First-principles data

zincblende InP, Hf_{In}, charge +1, no free-carrier scattering, 1e20 defects/cm³ by PBEsol (partly with r2SCAN force constants) + T-matrix and Boltzmann transport (remark: the same calculation in r2SCAN missed its lab check on dopants that give free carriers; the defect's scattering is probably a little low) -> lattice thermal conductivity at 300 K with defect scattering from force-constant changes only 25.3 W/mK
C (Fd-3m), Zr_{C}, neutral by HSE06 (partly with r2SCAN force constants) + T-matrix and Boltzmann transport (remark: the same calculation in r2SCAN missed its lab check; rough, as it's largely extrapolated to long waves; from a small supercell, whose images affect the defect strongly) -> lattice thermal conductivity (LTC) with 1 × 10^21 defects/cm^3 at T = 300 K 131 W/mK
beta-Ga2O3 (C2/m), N on O's site, threefold (two tetrahedral Ga neighbors) O site, charge -1, no free-carrier scattering, 1e20 defects/cm³, averaged over directions by PBEsol (partly with r2SCAN force constants) + T-matrix and Boltzmann transport (remark: the same calculation in r2SCAN missed its lab check on dopants that give free carriers; the defect's scattering is probably a little low) -> lattice thermal conductivity at 300 K with defect scattering from force-constant changes only 16.4 W/mK
wurtzite InN (P63mc) by r2SCAN + Boltzmann transport (3- and 4-phonon and isotope scattering) (remark: only informally compared with measurements) -> phonon thermal conductivity normal to the c-axis at 300 K 115 W/mK, κ_ph(300 K) along c 124 W/mK; vs measured: thermal conductivity = 120 W/(m K) (295 K)
wurtzite AlN (P63mc), Ti on Al's site, charge +1, no free-carrier scattering, averaged over directions by r2SCAN + T-matrix and Boltzmann transport (remark: this method missed its lab check on dopants that give free carriers; the defect's scattering is probably a little low) -> lattice thermal conductivity (LTC) with 1 × 10^17 defects/cm^3 at T = 300 K 344 W/mK, phononic thermal conductivity at 300 K with 1 × 10¹⁸ defects per cubic centimeter 342 W/mK, k_L (300 K, defect conc. 1e19 cm⁻³) 321 W/mK, 300 K lattice thermal conductivity at a defect density of 1E20 cm-3 227 W/mK, lattice thermal conductivity (LTC) with 1 × 10^21 defects/cm^3 at T = 300 K 97.1 W/mK
zincite (ZnO), vacancy on the Zn sublattice, charge -2, no free-carrier scattering, 1e20 defects/cm³, averaged over directions by r2SCAN + T-matrix and Boltzmann transport (remark: this method missed its lab check on dopants that give free carriers; the defect's scattering is probably a little low; a lower structure may have been missed; this charge state may not be the stable one; rough, as an atom is too loosely held to be harmonic) -> phonon thermal conductivity at 300 K with mean free paths limited to 20 nm by boundary scattering 7.93 W/mK, phonon thermal conductivity at 300 K with mean free paths limited to 100 nm by boundary scattering 12.4 W/mK, phonon thermal conductivity at 300 K with mean free paths limited to 1000 nm by boundary scattering 17.0 W/mK
cubic BAs (F-43m), Sb on B's site, charge +1, 1 unpaired electron, no free-carrier scattering, 1e20 defects/cm³ by PBEsol (partly with r2SCAN force constants) + T-matrix and Boltzmann transport (remark: the same calculation in r2SCAN missed its lab check on dopants that give free carriers; leaves out scattering by the defect's spin or reorientation; from a small supercell, whose images affect the defect strongly) -> lattice thermal conductivity at 300 K with defect scattering from the mass difference only 146 W/mK, lattice thermal conductivity at 300 K with defect scattering from force-constant changes only 142 W/mK
zincblende InAs, vacancy on the As sublattice, charge +1, no free-carrier scattering, 1e20 defects/cm³ by PBEsol (partly with r2SCAN force constants) + T-matrix and Boltzmann transport (remark: the same calculation in r2SCAN missed its lab check on dopants that give free carriers; the defect's scattering is probably a little low; the host's gap nearly or wholly closes in this functional; a lower structure may have been missed; this charge state may not be the stable one) -> phonon thermal conductivity at 300 K with mean free paths limited to 20 nm by boundary scattering 2.07 W/mK, phonon thermal conductivity at 300 K with mean free paths limited to 100 nm by boundary scattering 3.13 W/mK, phonon thermal conductivity at 300 K with mean free paths limited to 1000 nm by boundary scattering 4.45 W/mK
zinc-blende GaP (F-43m), C on Ga's site, charge +1, no free-carrier scattering, 1e20 defects/cm³ by r2SCAN + T-matrix and Boltzmann transport (remark: this method missed its lab check on dopants that give free carriers) -> lattice thermal conductivity at 300 K with defect scattering from the mass difference only 71.1 W/mK
GaInZnO4 (R3m), Nb_{In}, ordered model, charge +2, no free-carrier scattering, 1e20 defects/cm³ by r2SCAN + T-matrix and Boltzmann transport (remark: this method missed its lab check on dopants that give free carriers; the defect's scattering is probably a little low; the change in the bonds probably reaches beyond the atoms calculated; the real, disordered material conducts heat much less well) -> phonon thermal conductivity normal to the c-axis at 300 K 22.0 W/mK, κ_ph(300 K) along c 17.1 W/mK
beta-Si3N4, Ca_{Si}, charge -2, no free-carrier scattering, averaged over directions by HSE06 (partly with r2SCAN force constants) + T-matrix and Boltzmann transport (remark: the same calculation in r2SCAN missed its lab check on dopants that give free carriers; the defect's scattering is probably a little low; rough, as it's largely extrapolated to long waves; this method makes the pure crystal's conductivity far too high) -> lattice thermal conductivity (LTC) with 1 × 10^21 defects/cm^3 at T = 300 K 18.5 W/mK
zincblende GeSi, Pt_{Si}, ordered model, neutral, 1e20 defects/cm³ by r2SCAN + T-matrix and Boltzmann transport (remark: this method missed its lab check; may not be converged in the phonon mesh; rough, as its electronic state depends on the k-points; the real, disordered material conducts heat much less well; rough, as an atom is too loosely held to be harmonic) -> phonon thermal conductivity at 300 K with mean free paths limited to 20 nm by boundary scattering 6.71 W/mK, phonon thermal conductivity at 300 K with mean free paths limited to 100 nm by boundary scattering 11.7 W/mK, phonon thermal conductivity at 300 K with mean free paths limited to 1000 nm by boundary scattering 15.1 W/mK
4H-SiC, Mo_{Si}, 4H polytype, quasi-cubic (k) Si site, neutral, 2 unpaired electrons, averaged over directions by PBEsol (partly with r2SCAN force constants) + T-matrix and Boltzmann transport (remark: the same calculation in r2SCAN missed its lab check; leaves out scattering by the defect's spin or reorientation; rough, as it's largely extrapolated to long waves; from a small supercell, whose images affect the defect strongly) -> lattice thermal conductivity (LTC) with 1 × 10^21 defects/cm^3 at T = 300 K 55.8 W/mK
rutile SnO2, Ca_{Sn}, charge -2, no free-carrier scattering, 1e20 defects/cm³ by PBEsol (partly with r2SCAN force constants) + T-matrix and Boltzmann transport (remark: the same calculation in r2SCAN missed its lab check on dopants that give free carriers; the defect's scattering is probably a little low) -> phonon thermal conductivity normal to the c-axis at 300 K 27.4 W/mK, κ_ph(300 K) along c 38.0 W/mK
monoclinic HfO2 (P21/c), interstitial Li, charge +1, no free-carrier scattering, averaged over directions by HSE06 (partly with r2SCAN force constants) + T-matrix and Boltzmann transport (remark: the same calculation in r2SCAN missed its lab check on dopants that give free carriers; the defect's scattering is probably a little low; the host's anharmonic force constants fit less well than usual; rough, as an atom is too loosely held to be harmonic) -> lattice thermal conductivity (LTC) with 1 × 10^17 defects/cm^3 at T = 300 K 13.1 W/mK, phononic thermal conductivity at 300 K with 1 × 10¹⁸ defects per cubic centimeter 13.0 W/mK, k_L (300 K, defect conc. 1e19 cm⁻³) 12.9 W/mK, 300 K lattice thermal conductivity at a defect density of 1E20 cm-3 11.8 W/mK, lattice thermal conductivity (LTC) with 1 × 10^21 defects/cm^3 at T = 300 K 8.06 W/mK
baddeleyite (ZrO2), In_{Zr}, charge -1, no free-carrier scattering, 1e20 defects/cm³, averaged over directions by r2SCAN + T-matrix and Boltzmann transport (remark: this method missed its lab check on dopants that give free carriers; the host's anharmonic force constants fit less well than usual) -> lattice thermal conductivity at 300 K with defect scattering from the mass difference only 10.7 W/mK